DFT results

1. ScAgCuIn (space group F-43m): PBEsol density of states within about 0.2 eV of the Fermi level 0.381 states/eV per atom, mean Fermi velocity 5.987 10⁵ m/s
2. AgAlS2 (space group R-3m), (0001) in-plane biaxial strain of +1%: PET-OMat-S (machine-learned potential) energy relative to the unstrained cell 1.606 meV/atom, mean in-plane stress, positive in tension 1.224 GPa
3. Mg3BN3 (space group P4/mmm): PET-MAD-S 1.6 (machine-learned potential) shear modulus (Hill average) 50.10 GPa, Young's modulus (Hill average) 131.7 GPa, elastic constant C11 275.5 GPa, elastic constant C12 26.23 GPa, elastic constant C13 42.78 GPa, elastic constant C33 292.9 GPa
4. ScSeCl (space group F-43m): AM05 calculated smallest direct gap 1.358 eV
5. Rh2CuSi2 (space group P4/mbm): SevenNet-0 (machine-learned potential) lowest optical phonon at the zone centre (negative if imaginary) 20.13 cm⁻¹
6. Sc3ZnN (space group Pm-3m): PET-OMAD-S (machine-learned potential) longitudinal speed of sound in a polycrystal 6.981 km/s, transverse speed of sound in a polycrystal 4.109 km/s, elastic Debye temperature 533.0 K
7. Mg6TiO8 (space group Fm-3m), +1.5% uniaxial strain parallel to [001]: MS1 calculated smallest direct gap 4.260 eV
8. MgTiPt6 (space group P4/mmm): PBEsol lowest optical phonon at the zone centre (negative if imaginary) 90.87 cm⁻¹, resistivity from phonons at 300 K (in the basal plane) 16.33 μΩ cm, resistivity from phonons at 300 K (along c) 19.95 μΩ cm, electron-phonon coupling constant λ 0.287, electrons' mean free path at 300 K 7.375 nm
9. LiScNiSi (space group F-43m), ε_biax = +2.4% in the (001) plane, all other strains zero: PET-OMat-S (machine-learned potential) (remark: without LO-TO splitting) top optical phonon 427 cm⁻¹
10. Ba3Sc2ZrO9 (space group P-3m1), ε_biax = +4.5% in the (11-20) plane, all other strains zero: LDA density of states within about 0.4 eV of the Fermi level 0.838 states/eV per atom
11. BaSrZnWO6 (space group F-43m): PBEsol (remark: without LO-TO splitting) top optical phonon 834 cm⁻¹
12. zinc-blende MgSe (space group F-43m): WC calculated band gap 2.5 eV [lab value: band gap = 4.05 eV (zinc blende, 300 K)]
13. B19 TiPt: HISS calculated band gap 0.0 eV
14. M-YTaO4 (space group C2/c), +3% uniaxial strain parallel to [100]: PBE0 (remark: without LO-TO splitting) top optical phonon 822 cm⁻¹ [lab value: unstrained YTaO4 (C2/c): highest zone-centre phonon = 825 cm⁻¹ (powder, Raman at room temperature)]
15. Zn2GeSiN4 (space group I-42m): r2SCAN mean electron mass 0.26 electron masses
16. Ti3Bi2 (space group R-3m): OFR2 volume 21 Å³ per atom
17. MoCuAl (space group Imma): r2SCAN electron-phonon coupling constant λ 0.346, electrons' mean free path at 300 K 5.183 nm
18. SiO2 (space group Ibam), (010) in-plane biaxial strain of -1.2%: r2SCAN lattice constant a 4.791 Å, lattice constant b 10.82 Å, lattice constant c 8.822 Å, density 2.618 g/cm³, mean distance to the nearest neighbour 1.607 Å, shortest distance from Si to its first shell of neighbours 1.604 Å [lab value: unstrained SiO2 (amorphous, fused quartz): density = 2200 kg/m³ (298 K)]
19. NiCoGa2 (space group P4/mmm): HSE06 (remark: without LO-TO splitting) top optical phonon 241 cm⁻¹
20. CaPb3Ga4O10 (space group P1): r2SCAN mean electron mass 0.43 electron masses
21. AlGa3TiO8 (space group Cm): r2SCAN shortest distance from Ti to its first shell of neighbours 1.914 Å, longest distance from Ti to its first shell of neighbours 1.981 Å
22. Ga2BP3 (space group I-4m2): PET-OMat-S (machine-learned potential) bulk modulus 99 GPa
23. ordered InSe0.75S0.25 (space group R3m): HSE06+D3(BJ) (remark: without LO-TO splitting) top optical phonon 277 cm⁻¹
24. CuAsTe (space group P-3m1): optPBE-vdW density of states within about 0.2 eV of the Fermi level 0.355 states/eV per atom
25. CsAsTe2 (space group R3m): PBEsol (remark: without LO-TO splitting) top optical phonon 180 cm⁻¹
26. AgAlTe2 (space group R-3m): r2SCAN+D3(BJ)-ATM (remark: without LO-TO splitting) top optical phonon 312 cm⁻¹
27. Ti4ZnInN2 (space group P-6m2), -1% uniaxial strain parallel to [1-100]: HSE06 lowest optical phonon at the zone centre (negative if imaginary) 79.98 cm⁻¹
28. BaLaIn2 (space group P4/mmm): HSE06 bulk modulus 34 GPa
29. W2Ru2CN (space group Imm2), at the lattice parameters of Ti2Ru2CN: mBEEF density of states within about 0.2 eV of the Fermi level 0.612 states/eV per atom
30. AgIBr6 (space group Fm-3m): PBEsol calculated band gap 0.0 eV
31. BN (space group Fmm2): r2SCAN+rVV10 volume 9 Å³ per atom [lab value: BN (F-43m): volume = 5.91 Å³/atom (diffraction)]
32. Li5AlO4 (space group P2/m): PBEsol mean electron mass 0.59 electron masses